Simulation summary

MoAl5 [P6322, no. 182] by PBE → lattice constant a 4.915 Å, lattice constant c 8.890 Å, density 4.122 g/cm³, mean distance to the nearest neighbour 2.758 Å, shortest distance between two atoms 2.754 Å [expt.: a = 4.912, c = 8.86 Å (diffraction); MoAl5 (phase not stated): density 3.981 g/cm³ (X-ray)]
Ti3CN2 [P-3m1, no. 164], Ti-site Sn (next to 6 N), 1 in every 12 substituted by r2SCAN → lattice constant a 3.048 Å, lattice constant c 7.473 Å, mean distance from the doped site to its 6 nearest neighbours 2.155 Å, change in volume per atom 2.904 %
In6Se5S [Cm] by PBE+D3(BJ) → lattice constant a 16.65 Å, lattice constant b 4.001 Å, lattice constant c 12.38 Å, density 5.409 g/cm³, mean distance to the nearest neighbour 2.624 Å, β of the conventional cell 123.8 °
TiMo3S8 [P-6m2, no. 187] by PBE+D3(BJ) → lattice constant a 3.181 Å, lattice constant c 23.91 Å